Simulation summary

[PET-OMAD-S (machine-learned potential)] orthorhombic SrCaGe (#62): cell volume per atom = 29.5 Å³/atom [experiment: volume 30.77 Å³/atom (diffraction)]